Simulation summary

[rev-vdW-DF2] rhombohedral Br₂GeI₂Sn in R3m, #160, +2.4% uniaxial strain along [1-100]: energy relative to the unstrained cell = 1.592 meV/atom, uniaxial stress, positive in tension = 0.628 GPa
[PET-OMAD-S (machine-learned potential)] cubic gallium(III) nitride in Fm3̄m, #225, on the lattice of AlN: shear modulus (Hill average) = 227.2 GPa, Young's modulus (Hill average) = 567.5 GPa, elastic constant C11 = 643.0 GPa, elastic constant C12 = 243.7 GPa, elastic constant C44 = 247.6 GPa; vs observed: unstrained GaN (P63mc): shear modulus 123 GPa (isotropic average of measured elastic constants), Young's modulus 290 GPa
[DFT (PBEsol)] monoclinic intermetallic Mn₃Ga in Pm, #6, +0.75% biaxial strain in the (001) plane: longest distance from Mn to its first shell of neighbours = 2.647 Å, strain normal to the (001) plane = -0.319 %
[DFT (PBE)] rhombohedral rubidium hexafluoroarsenate in R3̄, #148, at 6 GPa: volume = 13.9 Å³/atom
[DFT (PBE)] tetragonal bismuth scandium aluminum oxide (Bi₂ScAlO₆) in P4/mmm, #123, at 8 GPa: volume = 11.7 Å³/atom
[DFT (LDA)] rhombohedral gallium bromide (Ga₄Br₇) in R3̄m, #166, +1.5% biaxial strain in the (0001) plane: computed smallest direct gap = 1.973 eV
[MACE-MPA-0 (machine-learned potential)] VNbS4, sheet, +2% uniaxial strain along a shortest lattice vector, other dimensions held: energy relative to the unstrained cell = 3.947 meV/atom, uniaxial stress, positive in tension = 2.012 N/m
[PET-OMat-S (machine-learned potential)] monoclinic As₄Ga₅Sb in Cm, #8, -1.5% uniaxial strain along [010]: energy relative to the unstrained cell = 1.633 meV/atom, uniaxial stress, positive in tension = -1.414 GPa
[HSE06@PBE] tungsten molybdenum oxide (WMoO₆), two-dimensional crystal, +1.5% biaxial strain in its plane: computed smallest direct gap = 4.349 eV
[PET-OMat-S (machine-learned potential)] tetragonal cobalt palladium antimonide (Co₃Pd₃Sb₂) in P4mm, #99: shear modulus (Hill average) = 49.32 GPa, Young's modulus (Hill average) = 132.1 GPa, elastic constant C11 = 178.8 GPa, elastic constant C12 = 108.9 GPa, elastic constant C13 = 112.4 GPa, elastic constant C33 = 211.1 GPa
[DFT (PBE)] rhombohedral gallium aluminum sulfide (GaAlS₃) in R3̄, #148: volume = 18.2 Å³/atom
[DFT (LDA)] orthorhombic lithium cuprate in Immm, #71: lattice constant a = 2.835 Å, lattice constant b = 3.624 Å, lattice constant c = 9.039 Å, density = 3.913 g/cm³, mean distance to the nearest neighbour = 1.906 Å; vs observed: a = 3.661, b = 2.866, c = 9.397 Å (orthorhombic Immm, single crystal, 2 K, single-crystal neutron diffraction, on the paper's own axes), density 3.68 g/cm³ (single crystal, X-ray diffraction)